rhombohedral Ta-Nb-Co-Cu compound TaNbCo3Cu [R3m, #160], (0001) biaxial strain, ε = -1.5%; r2SCAN; length of lattice vector a: 4.717 angstrom; c: 11.57 angstrom; calculated density: 11.48 g cm⁻³; average nearest-neighbor distance: 2.490 angstrom; d_min(Nb–first shell): 2.763 angstrom; longest Nb–X distance (X = first-shell neighbor): 2.891 angstrom
orthorhombic Sc3GeTe2 [Immm, #71], using the Sc3SiTe2 cell parameters; PBEsol; lowest zone-center optical phonon frequency (negative if imaginary): 66.55 cm^-1
trigonal AgGeBi [P3m1, #156], using the AuGeBi cell parameters; PBEsol (remark: without LO-TO splitting); highest Γ-point phonon frequency: 148 cm^-1
wurtzite AlP; PET-OMAD-S (machine-learned potential); Hill shear modulus: 40.25 GPa; E_Hill: 103.8 GPa; highest zone-center phonon frequency of the computed cell: 431.9 cm^-1; VRH Poisson's ratio: 0.290; speed of sound (longitudinal, polycrystalline): 7.606 km s⁻¹; speed of sound (shear waves, polycrystal): 4.139 km s⁻¹
AsP3 [P1]; rVV10 (remark: doubtful); unit cell dimension b: 4.500 angstrom
orthorhombic SnPbGe2 (tin lead germanide) [Pmc2_1, #26], (001) biaxial strain, ε = +0.8%; HSE06; DOS within ~0.2 eV of E_F: 0.039 states/eV per atom; strain energy: 1.306 meV atom⁻¹; half-trace of the in-plane stress tensor (compression negative): 0.895 GPa
hexagonal Ba-Pd compound BaPd [P6_3/mmc, #194]; optB86b-vdW (remark: doubtful: it includes the strain energy of another functional's geometry); E_f: -0.57 eV per atom
trigonal Ba3HfZr2O9 (barium hafnium zirconium oxide) [P-3m1, #164]; r2SCAN; mean atomic volume: 14.8 Å^3/atom
cubic LiMgPtP (lithium magnesium platinum phosphide) [F-43m, #216]; TM; computed band gap: 0.00 eV
Heusler YPd2Sn, P = 2.5 GPa; r2SCAN; electrical resistivity at 300 K: 93.7 uOhm cm [lab value: YPd2Sn (Fm-3m) at ambient pressure: resistivity 70.45 μΩ cm (polycrystal, 300 K, ac van der Pauw four-probe)]
cubic AlN (aluminum nitride) [F-43m, #216], under uniaxial strain of -1% in the [110] direction; TM; mean atomic volume: 10.4 Å^3/atom [lab value: unstrained AlN (P63mc): volume 10.43 Å³/atom (diffraction)]
AgGeSiAsP2 [P1]; optB86b-vdW (remark: doubtful: it includes the strain energy of another functional's geometry); E_f: 0.01 eV per atom